First-principles data

compound, space group, case, method, remark, result, observed
MoSi2-type Ni2Ta, -, (100)-plane biaxial strain: +0.75%, MACE-MPA-0 (machine-learned potential), -, minimum optical phonon frequency ω_min at the Γ point (imaginary modes negative) 139.5 1/cm, -
B1 germanium carbide, -, -, PBE, doubtful: it includes the strain energy of another functional's geometry, heat of formation 1.2 eV atom⁻¹, -
ordered In0.75Al0.25P, Pm, using the In3AlAs4 cell parameters, HSE06@PBE, -, calculated VBM–CBM gap 1.2 eV, "In0.75Al0.25P (alloy, P63mc): band gap 2.05 eV (nanostructure, 300 K, cathodoluminescence)"
NbTiO4, I-4m2, -0.8% strain applied along the [110] axis, WC, -, electronic DOS in a window of about ±0.2 eV centered on the Fermi energy 0.635 states/eV per atom; degree of spin polarisation around EF 47.88 %; highest spin magnetic moment among all atomic sites 0.352 μB; energy difference ΔE with respect to the unstrained lattice 0.293 meV per atom; uniaxial stress σ (positive in tension) -0.953 GPa, -
CrWO6, P4/mmm, -, revPBE, -, minimum optical phonon frequency ω_min at the Γ point (imaginary modes negative) -567.2 1/cm, -
Pb4S2SeTe, Cmmm, -, PET-OMat-S (machine-learned potential), -, V/N 30 Å3/atom, -
GaCo5La, P63/mmc, -, PBE, -, lattice parameter a 4.855 Å; lattice parameter c 19.68 Å, -
AlGa3N3Sb, P3m1, (0001)-plane biaxial strain: +3%, LDA, -, electronic DOS in a window of about ±0.2 eV centered on the Fermi energy 0.130 states/eV per atom, -
TiTa5C6, C2/m, (001)-plane biaxial strain: -1.2%, PBEsol, -, lattice parameter a 13.46 Å; lattice parameter b 3.091 Å; lattice parameter c 6.297 Å; volumetric mass density 13.33 g cm⁻³; average nearest-neighbour interatomic distance 2.170 Å; shortest bond length from Ti to its first coordination sphere 2.168 Å, -
Sn2Cu3Ag2Pd, Pm, -, WC, -, electronic DOS in a window of about ±0.2 eV centered on the Fermi energy 0.316 states/eV per atom, -
CdZnAsCl, P3m1, -, LDA, doubtful: it includes the strain energy of another functional's geometry, heat of formation -0.3 eV atom⁻¹, -
ordered ZnS0.5Se0.5, P3m1, "uniaxial ε_[11-20] = +3%, ε⊥ = 0", r²SCAN, -, average nearest-neighbour interatomic distance 2.383 Å; shortest bond length from Zn to its first coordination sphere 2.345 Å; distance from Zn to its farthest first-shell neighbor 2.475 Å, -
chromium nitride, I4/mmm, -, PBE, -, V/N 9 Å3/atom, CrN (Fm-3m): volume 8.92 Å³/atom (diffraction)
CdPbSSe, R3m, (0001)-plane biaxial strain: -1.5%, LAK, -, directional harmonic mean hole mass ⟨1/mh*⟩⁻¹ 0.539 m_0, -
SnGeO4, Cmmm, -, rigid-ion Morse (force field), -, V/N 11 Å3/atom, -
ordered Ga1.5Al0.5O3, R3, (0001)-plane biaxial strain: +3%, PET-OMat-S (machine-learned potential), -, V/N 10 Å3/atom, -
TiNbGe2Si2, C2, -0.8% biaxial strain in the (100) plane, r²SCAN, -, calculated VBM–CBM gap 0.0 eV, -
NbMoS4, P-6m2, at 1.5 GPa, PBE+D3(BJ), -, electronic DOS in a window of about ±0.2 eV centered on the Fermi energy 0.429 states/eV per atom, -
Ni2Co3Pd5, Cmmm, -, PBEsol, -, magnetization M 0.9 μB per atom, -
hcp Ni, P63/mmc, -2.4% biaxial strain in the (11-20) plane, ADP (force field), -, energy difference ΔE with respect to the unstrained lattice 10.30 meV per atom; mean in-plane normal stress in the tension-positive convention -6.042 GPa, -
GaAlN2, P3m1, P3m1 order with 33% unlike pairs, PBE, doubtful: it includes the strain energy of another functional's geometry, energy relative to the P3m1 ordering with 17% unlike pairs 0.444 meV per atom, -
Pt8GeSi7, Pm, -, vdW-DF-cx, -, electronic DOS in a window of about ±0.4 eV centered on the Fermi energy 0.252 states/eV per atom, -
LiNa5Se6, P-62m, P = 4.5 GPa, PBEsol, "doubtful: the k-mesh, or the interpolation on it, may be too coarse", electronic DOS in a window of about ±0.4 eV centered on the Fermi energy 0.309 states/eV per atom, -
WHfO5, I4mm, -, PET-OMAD-S+D3(BJ) (machine-learned potential), -, minimum optical phonon frequency ω_min at the Γ point (imaginary modes negative) -175.2 1/cm, -
InGa3Te4, P3m1, -, rVV10, -, V/N 33 Å3/atom, -
GeTi2O6, C2, -, RPBE, -, heat of formation -2.4 eV atom⁻¹, -
dolomite-type MgCdC2O6, R-3, -, WC, doubtful: it includes the strain energy of another functional's geometry, heat of formation -1.7 eV atom⁻¹, -
V2SiN2S2, P-6m2, -, r2SCAN+rVV10, -, heat of formation -1.1 eV atom⁻¹, -
zinc-blende InP, F-43m, -, GFN1-xTB (tight binding), -, empirically estimated Vickers hardness 3.898 GPa; isotropic aggregate VP 4.750 km s⁻¹; polycrystalline shear wave velocity 2.385 km s⁻¹; Debye temperature (elastic) 266.5 K, "hardness 520 kgf/mm² (zincblende), longitudinal speed of sound 5.13 km/s (zincblende, 300 K), transverse speed of sound 3.1 km/s (zincblende, 300 K), Debye temperature 322 K (calorimetric, low-temperature specific heat)"
Ni4Pt3Fe5, Pm, (001)-plane biaxial strain: -2.4%, PBEsol, -, lattice parameter a 5.024 Å; lattice parameter b 3.542 Å; lattice parameter c 8.296 Å; volumetric mass density 12.94 g cm⁻³; average nearest-neighbour interatomic distance 2.498 Å; shortest bond length from Fe to its first coordination sphere 2.482 Å, -
Cd3Ni, Pm-3m, using the PdCd3 cell parameters, r²SCAN, -, electronic DOS in a window of about ±0.2 eV centered on the Fermi energy 0.420 states/eV per atom; Fermi-surface average of vF 9.009 10⁵ m/s; highest spin magnetic moment among all atomic sites 0.000 μB, -
Cu3Ba2YO7, Pmmm, applied [010]–[100] shear of +2.25%, r²SCAN, -, electronic DOS in a window of about ±0.4 eV centered on the Fermi energy 0.246 states/eV per atom; energy difference ΔE with respect to the unstrained lattice 2.009 meV per atom; shear stress 2.165 GPa, -